DFT results

Task: estimate the rev-vdW-DF2 result for ordered ZrSe0.75Te1.25 [Pm, monoclinic].
Answer: theoretical energy gap 0.00 eV

Task: estimate the SOGGA result for V substituting for Ti (site 2 of 3) in Ti5Pd [Cmmm] (1 in 20).
Answer: near-Fermi-level density of states (DOS, window half-width ≈ 0.4 eV) 1.451 states/eV per atom

Q: What does r2SCAN+SOC give for a neutral copper-on-rhodium antisite defect (Cu_{Rh}) (next to 4 Al and 4 Cu) in Al4CuRh5 [P4/mmm, tetragonal] (40-atom cell, from the pure elements) (remark: doubtful: it includes the strain energy of another functional's geometry)?
A: The E_form is 0.59 eV.

Q: What does HSE06 hybrid DFT give for ordered K0.5Rb0.5Co2Se2 [Cmmm, orthorhombic]?
A: The theoretical energy gap is 0.00 eV.

Task: estimate the optB88-vdW result for a (100)-oriented surface of TiV5 [Cmmm, orthorhombic] (4.3 Å film) (remark: doubtful: it includes the strain energy of another functional's geometry).
Answer: surface energy 2.48 J/m2

Q: What does rev-vdW-DF2 give for a sheet of BiSb3SeTe5 [Cm] (1 layer) (remark: doubtful)?
A: The directionally averaged hole effective mass (harmonic mean) is 0.274 m₀.

Task: estimate the r2SCAN meta-GGA result for oxygen-site nitrogen (N_{O}) (next to 1 Al and 1 Si) in Al3Ca3O14SbSi2 [P321, trigonal] (1 in 42) (remark: doubtful: the cell isn't fully relaxed).
Answer: net spin magnetisation per cell 1 μ_B and maximum spin magnetic moment on a single atom 0.589 μ_B

Q: What does HSEsol give for NbS3Se2TeW2 [Cm, monoclinic] (remark: doubtful: it includes the strain energy of another functional's geometry)?
A: The ΔE_mix vs. Cm NbW2S3Te3 and Cm NbW2S3Se3 is 1.650 meV atom⁻¹.

Q: What does PET-OMat-S (machine-learned potential) give for Ge4Sn4SeSTe6 [I4mm]?
A: The average volume per atom is 29.0 Å³ per atom.

Task: estimate the DFT (PBEsol) result for a neutral Ag-on-Au antisite (site 4 of 5) in Au14AgAl [P4/mmm] (32-atom cell).
Answer: near-Fermi-level density of states (DOS, window half-width ≈ 0.4 eV) 0.299 states/eV per atom

Q: What does r2SCAN meta-GGA give for Al3CoHf3Ni2 [P-62m, hexagonal]?
A: The heat of formation is -0.61 eV per atom.

Task: estimate the MS0 result for a (100)-oriented surface of Cr4Mo [I4/m, tetragonal] (9.7 Å film).
Answer: near-Fermi-level density of states (DOS, window half-width ≈ 0.2 eV) 0.823 states/eV per atom

Task: estimate the HSE06 hybrid DFT result for a (001) film of TiNiCu2 (about 10 Å thick ({001} on the underlying tetragonal axes)).
Answer: theoretical energy gap 0.00 eV

Task: estimate the PET-OMAD-S (machine-learned potential) result for AsBaCaCdP [Cmc21, orthorhombic].
Answer: bulk modulus 44 GPa

Q: What does SevenNet-0 (machine-learned potential) give for AgHfZn [P4/nmm, tetragonal] (remark: doubtful: it relaxed to a cell whose proportions differ from the given one's by over 8%)?
A: The Hill shear modulus is 16.03 GPa, the Hill Young's modulus E_H is 45.59 GPa, the C11 is 105.5 GPa, the C12 is 92.33 GPa, the C13 is 93.88 GPa and the C33 is 109.2 GPa.

Task: estimate the HSE06 hybrid DFT result for a neutral copper-on-aluminum antisite defect (Cu_{Al}) (next to 12 Al) in Al7Cu [P1, triclinic] (32-atom cell, Al-rich) (remark: doubtful: it includes the strain energy of another functional's geometry).
Answer: E_form -0.17 eV

Q: What does DFT (PBEsol) give for Cr2PdV [Ama2, orthorhombic]?
A: The average bond length from V to its 14 closest atoms is 2.709 Å.

Q: What does r2SCAN+rVV10 give for a (11-20)-oriented surface of Pb4SeSnTe4 [R-3m, rhombohedral] (9.0 Å film)?
A: The surface energy is 0.41 J/m2.

Q: What does r2SCAN meta-GGA give for ordered Ta2Nb2Hf0.5Ti0.5C5 [P2/m, monoclinic]?
A: The crystal density is 10.66 g/cm³, the average distance from each atom to its closest neighbor is 2.221 Å, the lattice constant a is 5.488 Å, the unit-cell parameter b is 3.166 Å, the cell length c is 13.05 Å and the cell angle beta (conventional cell) is 98.12 degrees.

Q: What does HISS give for Sb substituting for Se (site 1 of 6) in a sheet of WMo4S4Se6 (1 in 12) (remark: doubtful: the run may have ended in a false, metastable or unconverged electronic or spin state)?
A: The WF is 5.95 eV.

Task: estimate the DFT (PBEsol) result for Ca2AgC [Cmcm].
Answer: heat of formation 0.25 eV per atom

Q: What does DFT (PBEsol) give for Sn substituting for Si (next to 3 Pd, 1 Si and 5 Ti) in Ti2PdSi2 [C2/m] (1 in 12)?
A: The substitution energy is 2.05 eV.

Q: What does HSE06 hybrid DFT give for a (100)-oriented surface of BeCd2SeTe2 [I-4m2, tetragonal] (6.4 Å film)?
A: The electron affinity is 3.61 eV.

As measured, SnO2 (Pbcn) has a band gap of 3.74 eV (film, optical transmission).
Task: estimate the HSE06 hybrid DFT result for tin-site manganese (Mn_{Sn}) in alpha-PbO2-type tin dioxide (25% Mn).
Answer: theoretical maximum gap around the Fermi energy 3.244 eV, theoretical energy separation between the highest filled and lowest empty states 3.244 eV, net spin magnetisation per cell 3 μ_B and maximum spin magnetic moment on a single atom 2.776 μ_B